Computed values

1. C14 Fe₂Sc: r2SCAN meta-GGA largest site-resolved magnetic moment 2.49 μ_B, saturation magnetic polarisation Js 0.91 T, magnitude of the spin polarisation of the Fermi-level density of states 50 %, magnetic energy difference ΔE = E_other − EFM (lowest-energy other order) 102 meV per magnetic atom [experiment: net moment 0.773 μB/atom (at 4 K, from magnetisation isotherms, on a powder)]
2. V₂CrO₆ in Pc: r2SCAN meta-GGA largest site-resolved magnetic moment 2.27 μ_B, saturation magnetic polarisation Js 0.52 T, magnetic energy difference ΔE = E_other − EFM (lowest-energy other order) 4 meV per magnetic atom
3. Li2MnFeO4 in P2/m: r²SCAN+U magnetic moment 0.00 μ_B/atom
4. Ni₃Co₂YSi₃ in Cmcm: r2SCAN meta-GGA theoretical density 6.42 g/cm³, energy above the convex hull of competing phases 43 meV per atom, atomisation energy per atom 5.21 eV/atom, DOS(EF) 0.43 per eV per atom
5. Ti₄B₄O in Pmmm, no spin: r2SCAN meta-GGA ΔEf -1.39 eV/atom
6. V₂Ni₅O₁₂ in P1̄: HSE06 hybrid DFT computed direct band gap 2.27 eV
7. Sn₉Rb₄ in I4mm: HSE06 hybrid DFT computed bandgap 1.31 eV
8. Fe₂NaOF₅ in Imm2: PBE+U V/N 13.2 Å³/atom
9. MoZn₃N₄ in Pmn2₁: DFT (PBE) magnetic moment 0.00 μ_B/atom
10. FeCa₇Te₈ in P3m1: r2SCAN meta-GGA ΔEf -1.64 eV/atom
11. PdRh₃Na₂B₄ in C222: r2SCAN meta-GGA magnetic moment 0.00 μ_B/atom
12. Ti₂LiO₄ in C2/m: r²SCAN+U largest site-resolved magnetic moment 0.49 μ_B, saturation magnetic polarisation Js 0.00 T, magnetic energy difference ΔE = E_other − EFM (lowest-energy other order) -66 meV per magnetic atom
13. TaCuS₃ in Pnma: DFT (PBE) ΔEf -0.78 eV/atom
14. Ti₂Mg₃O₇ in C2/m: HSEsol ΔEf -3.04 eV/atom
15. SnCoSc in P4₂/mmc, transition: Néel: r²SCAN linear response, mean field mean-field Néel temperature T_N from linear-response theory 502 K
16. Al₆Ag₃Ce in P6/mmm: r2SCAN meta-GGA magnitude of the spin polarisation of the Fermi-level density of states 0.0 %
17. Lu2TlPb2 in P4/mbm: r2SCAN meta-GGA V/N 27.9 Å³/atom
18. CsAuF6 in F-43m: HSE06 hybrid DFT computed direct band gap 4.75 eV
19. Sr₂SiSe₄ in P2₁/m: DFT (PBE) ΔEf -1.39 eV/atom
20. Be₂NiB₂ in Pnnm: DFT (PBE) theoretical density 3.98 g/cm³, energy above the convex hull of competing phases 351 meV per atom, atomisation energy per atom 4.81 eV/atom, DOS(EF) 0.24 per eV per atom
21. ZnRh in Pm3̄m: DFT (PBE) theoretical density 10.15 g/cm³, energy above the convex hull of competing phases -111 meV per atom, atomisation energy per atom 3.79 eV/atom, DOS(EF) 0.59 per eV per atom
22. Ni2Ir3Be in P4/mmm: r2SCAN meta-GGA V/N 11.9 Å³/atom
23. RhO₂H in Pnnm: r2SCAN meta-GGA V/N 9.2 Å³/atom
24. ScRb₃Cl₆ in Fm3̄m: HSE06 hybrid DFT computed bandgap 5.75 eV
25. GaAgRb₂Br₆ in Fm3̄m: HSEsol computed direct band gap 1.00 eV, theoretical density 4.60 g/cm³, energy above the convex hull of competing phases 77 meV per atom
26. MgSc₅ in R3̄m: r2SCAN meta-GGA largest site-resolved magnetic moment 0.67 μ_B, saturation magnetic polarisation Js 0.33 T, magnitude of the spin polarisation of the Fermi-level density of states 11 %, magnetic energy difference ΔE = E_other − EFM (lowest-energy other order) 28 meV per magnetic atom
27. HgLaCsTe₃ in Cmcm: r2SCAN meta-GGA energy liberated on incorporation of O₂ 6.72 eV per molecule, gravimetric O₂ uptake in the first step 1.9 %
28. Ni₂Mn₇Sb₈ in Cm: r2SCAN meta-GGA largest site-resolved magnetic moment 3.91 μ_B, saturation magnetic polarisation Js 0.88 T, magnitude of the spin polarisation of the Fermi-level density of states 18 %, magnetic energy difference ΔE = E_other − EFM (lowest-energy other order) 27 meV per magnetic atom
29. PdPbO₂ in Imma, no spin: DFT (PBE) V/N 15.8 Å³/atom [experiment: PdPbO2 (Imma): volume 15.05 Å³/atom (diffraction)]
30. Ir₄KAs₃ in P4/mmm, no spin: r2SCAN meta-GGA V/N 19.2 Å³/atom
31. Fe₂OBr₄ in C2/m: r²SCAN+U+rVV10 ΔEf -0.72 eV/atom
32. Cr₂FeO₇ in C2, element: Li: the filling of voids (a learned potential's choice of filling) number of Li atoms inserted per formula unit 1